First-principles data

compound	symmetry	case	method	remark	result	measured
Sn2Ge4SiC	Fmm2	-	DFT (r2SCAN)	-	longest distance from C to its first shell of neighbours 2.230 Å	-
Ba$_{2}$MgCdPt$_{4}$In$_{2}$	C222, #21	-	hybrid DFT (HSE06)	-	bulk modulus 75 GPa	-
K2RbBiF6	R3	-	DFT-PBEsol	-	static permittivity 6	-
BaIn$_{2}$TeSe$_{3}$	C2, #5	(100) in-plane biaxial strain of -2%	PET-OMat-S+D3(BJ) (machine-learned potential)	-	energy relative to the unstrained cell 4.324 meV/atom; mean in-plane stress, positive in tension -1.106 GPa	-
SrCa$_{3}$Ge$_{2}$O$_{8}$	Pm, #6	-	PBEsol+D3(BJ)	-	mean electron mass 0.38 electron masses	-
Y$_{4}$CuZn	P4/mmm, #123	-	DFT (LDA)	-	density of states within about 0.2 eV of the Fermi level 1.304 states/eV per atom	-
CrS$_{2}$	Pa$\bar{3}$, #205	-	DFT (r2SCAN)	-	density of states within about 0.4 eV of the Fermi level 0.145 states/eV per atom; largest spin moment on one atom 2.658 μB	-
δ-GaSe	P6$_{3}$mc, #186	-	r2SCAN+D3(BJ)	-	lowest optical phonon at the zone centre (negative if imaginary) 12.44 cm⁻¹	-
rhombohedral KNbO$_{3}$	-	(0001) in-plane biaxial strain of -2%	SevenNet-0+D3(BJ) (machine-learned potential)	-	volume 13 Å³ per atom	unstrained KNbO3 (P4mm): volume 12.98 Å³/atom (diffraction)
In$_{2}$GaP$_{2}$Sb	P3m1, #156	-	DFT (r2SCAN)	without LO-TO splitting	top optical phonon 322 cm⁻¹	-
Ga$_{5}$AlP$_{4}$Sb$_{2}$	Pmm2, #25	(001) in-plane biaxial strain of +1.5%	hybrid DFT (HSE06)	-	theoretical band gap 1.0 eV	-
Ca$_{2}$CuAl$_{3}$	R$\bar{3}$m, #166	-	DFT (r2SCAN)	-	volume 20 Å³ per atom	-
Ti$_{2}$AgPdGa$_{2}$	P$\bar{6}$m2, #187	-	DFT-PBEsol	-	density of states within about 0.2 eV of the Fermi level 0.750 states/eV per atom; shear modulus (Hill average) 59.07 GPa; Young's modulus (Hill average) 155.7 GPa; elastic constant C11 261.8 GPa; elastic constant C12 115.0 GPa; elastic constant C13 84.46 GPa	-
Sr$_{2}$Ca$_{3}$Bi$_{2}$O$_{2}$	P$\bar{4}$m2, #115	-	MS2	-	theoretical band gap 0.8 eV	-
Y$_{2}$S$_{2}$Te	P$\bar{3}$m1, #164	-	hybrid DFT (HSE06)	-	volume 26 Å³ per atom	-
ZnHgSn$_{2}$O$_{6}$	R3, #146	-	HSE12+SOC	-	volume 12 Å³ per atom	-
CSi$_{13}$	R3m, #160	-	PET-OMat-S (machine-learned potential)	-	energy of formation 0.1 eV per atom	-
Cs$_{2}$Al$_{2}$Se$_{3}$S	Pm, #6	-	DFT-PBEsol	-	bulk modulus 13 GPa	-
Ta$_{2}$ZrSi$_{2}$C$_{5}$	P3m1, #156	-	DFT-PBEsol	-	energy of formation 0.0 eV per atom	-
ZnSiN$_{2}$	R3m, #160	-	optB88-vdW	-	elastic Debye temperature 646.2 K	-
In$_{3}$AlP$_{2}$As$_{2}$	C2, #5	-	DFT (r2SCAN)	-	lattice constant a 13.14 Å; lattice constant b 5.897 Å; lattice constant c 5.895 Å; density 4.736 g/cm³; mean distance to the nearest neighbour 2.470 Å; β of the conventional cell 116.4 °	-
Ti3MoSi2	P4/mmm	-	r2SCAN+rVV10	-	density of states within about 0.2 eV of the Fermi level 0.557 states/eV per atom	-
Pt4Al7Sn	P-43m	-	r2SCAN-L	-	energy of formation -0.8 eV per atom	-
Zn$_{5}$STe$_{4}$	R3m, #160	strained +1.12% in shear between [11$\bar{2}$0] and [0001]	DFT-PBEsol	-	lowest optical phonon at the zone centre (negative if imaginary) 30.30 cm⁻¹	-